Calculated properties

Al2TeSe (P-6m2) by optPBE-vdW => formation energy -0.59 eV/atom
CaLaPd2As2 (P-3m1) by r²SCAN => volume 21.9 Å³/atom
SrPbO3 (C2/m) by DSH => calculated band gap 3.19 eV; vs experiment: SrPbO3 (Pnma): band gap 1.76 eV (optical)
Ba3HfTi2O9 (P-3m1) by r²SCAN => mean electronic relative permittivity 5.345, long-wavelength refractive index (mean over directions) 2.312, birefringence (extraordinary less ordinary index) -0.007